Task: estimate the PW91 result for SnSi4C5 [I-4].
Answer: calculated widest gap near the Fermi level 1.704 eV and calculated gap between filled and empty levels 1.704 eV

Task: estimate the HSE06 hybrid DFT result for GeSi2N4 [P21/m].
Answer: calculated widest gap near the Fermi level 5.496 eV and calculated gap between filled and empty levels 5.496 eV

Task: estimate the PBE0@PBE result for carbon incorporated on the nitrogen sublattice (C_{N}) (site 4 of 4) in alpha-Si3N4 (1 in 16) (remark: doubtful).
Answer: calculated widest gap near the Fermi level 3.280 eV and net spin moment of the cell 1 μB
As measured, undoped Si3N4 (P31c) has an optical gap of 5.6 eV (powder, diffuse reflectance edge).

Q: What does PBE+D3 give for mercury incorporated on the aluminum sublattice (Hg_{Al}) (site 1 of 3) in LuAl3O6 [R3] (1 in 12)?
A: The calculated widest gap near the Fermi level is 3.601 eV and the calculated gap between filled and empty levels is 0.000 eV.

Q: What does MS2 give for MgZnF4 [P-421m]?
A: The calculated widest gap near the Fermi level is 4.821 eV and the calculated gap between filled and empty levels is 4.821 eV.

Q: What does HSEsol give for stishovite (SiO2) [P42/mnm]?
A: The calculated widest gap near the Fermi level is 7.610 eV and the calculated gap between filled and empty levels is 7.610 eV.
As measured, it has an optical gap of 8.75 eV (single crystal, 290 K, optical absorption threshold).

Task: estimate the HSE06@PBE result for neutral interstitial magnesium (Mg_{i}) in Mg4HfN4 [P-43m] (36-atom cell).
Answer: calculated widest gap near the Fermi level 2.386 eV and calculated gap between filled and empty levels 0.987 eV

Q: What does r2SCAN+rVV10 give for a neutral chromium vacancy (V_{Cr}) in CrO3 [Ama2] (32-atom cell) (remark: doubtful)?
A: The calculated widest gap near the Fermi level is 1.177 eV.
As measured, undoped CrO3 (Ama2) has an optical gap of 2.0 eV.

Task: estimate the AM05 result for a neutral Be-on-Ag antisite in triclinic BeAgGaS₃ [#2] (simulation box of 36 atoms).
Answer: calculated widest gap near the Fermi level 1.006 eV and calculated gap between filled and empty levels 0.000 eV

Task: estimate the DFT (PBE) result for bismuth incorporated on the hafnium sublattice (Bi_{Hf}) (8-fold site) in Hf3TiO8 [Fmm2] (1 in 6) (remark: doubtful: the moment doesn't fit the electron count, so bands are partly filled on this k-mesh).
Answer: calculated widest gap near the Fermi level 2.631 eV and calculated gap between filled and empty levels 0.000 eV

Task: estimate the HSE06@PBE result for a neutral bromine vacancy (V_{Br}) in LiBr [I4/mmm] (under +2% of biaxial strain in the (001) plane, 32-atom cell).
Answer: calculated widest gap near the Fermi level 3.987 eV, calculated gap between filled and empty levels 0.982 eV, net spin moment of the cell 1 μB and largest spin moment on one atom 0.014 μB
Experiment gives undoped LiBr (rock salt, Fm-3m) a band gap of 7.6 eV (mostly low-temperature values).

Task: estimate the DFT (PBE) result for O substituting for N (site 1 of 6) in GaSc2Al3N6 [Amm2] (1 in 12).
Answer: calculated widest gap near the Fermi level 1.876 eV and calculated gap between filled and empty levels 0.000 eV

Task: estimate the DFT (PBE) result for boron incorporated on the silicon sublattice (B_{Si}) (next to 2 Ge and 2 Si) in SiGe [I-4m2] (1 in 15).
Answer: calculated widest gap near the Fermi level 0.366 eV and calculated gap between filled and empty levels 0.000 eV
Measurements on Si0.5Ge0.5 (alloy, amorphous) find an optical gap of 1.43 eV (film, hydrogenated a-Si,Ge:H, about 50 at.% Ge, magnetron sputtered, Tauc plot).

Task: estimate the HSE06@PBE result for neutral tellurium on the magnesium site (Te_{Mg}) in Mg3TeO6 [R-3] (40-atom cell).
Answer: calculated widest gap near the Fermi level 2.309 eV and calculated gap between filled and empty levels 1.701 eV

Q: What does PBE0@PBE give for a neutral O vacancy (site 2 of 4) in LaTaO4 [Cmc21] (24-atom cell)?
A: The calculated widest gap near the Fermi level is 3.626 eV and the calculated gap between filled and empty levels is 2.030 eV.

Task: estimate the BLYP result for silver incorporated on the cadmium sublattice (Ag_{Cd}) (site 5 of 7) in Cd7ZnSe8 [P3m1] (1 in 21).
Answer: calculated widest gap near the Fermi level 0.524 eV and calculated gap between filled and empty levels 0.000 eV

Q: What does PBE+D4 give for neutral gallium on the tellurium site (Ga_{Te}) (site 1 of 4) in a sheet of Ga3Te2Se (36-atom cell)?
A: The calculated widest gap near the Fermi level is 1.010 eV and the calculated gap between filled and empty levels is 0.000 eV.

Q: What does RPBE give for Al6InGeP6As2 [P1] (far pair)?
A: The calculated widest gap near the Fermi level is 0.810 eV and the calculated gap between filled and empty levels is 0.000 eV.

Task: estimate the DFT (PBE) result for a neutral nitrogen vacancy (V_{N}) (next to 3 Al, 1 In and 2 Sc) in ScInAl2N4 [P2/m] (32-atom cell).
Answer: calculated widest gap near the Fermi level 1.422 eV and calculated gap between filled and empty levels 0.000 eV

Task: estimate the HSE06@PBE result for carbon incorporated on the nitrogen sublattice (C_{N}) in Ge3N4 [I-43d] (1 in 16).
Answer: calculated widest gap near the Fermi level 2.177 eV, calculated gap between filled and empty levels 2.177 eV, net spin moment of the cell 1 μB and largest spin moment on one atom 0.235 μB

Task: estimate the DFT-LDA result for InGaO3 [R3c].
Answer: calculated widest gap near the Fermi level 1.593 eV and calculated gap between filled and empty levels 1.593 eV
Experimentally, InGaO3 (β-Ga2O3 type, C2/m) has a band gap of 3.3 eV (approximate).

Task: estimate the HSE06@PBE result for chlorine incorporated on the selenium sublattice (Cl_{Se}) in SiSe2 [Ibam] (25% Cl) (remark: doubtful).
Answer: calculated widest gap near the Fermi level 1.142 eV
Measurements on undoped SiSe2 (phase not stated) find a band gap of 2.4 eV.

Task: estimate the PBE0 result for TiSnSSe3 [P3m1].
Answer: calculated widest gap near the Fermi level 1.379 eV and calculated gap between filled and empty levels 1.379 eV

Q: What does HSE06@PBE give for a neutral oxygen interstitial defect (O_{i}) in α-Al2S3 [P61] (30-atom cell)?
A: The calculated widest gap near the Fermi level is 4.013 eV and the calculated gap between filled and empty levels is 4.013 eV.
Experimentally, undoped Al2S3 (P61) has a band gap of 4.1 eV.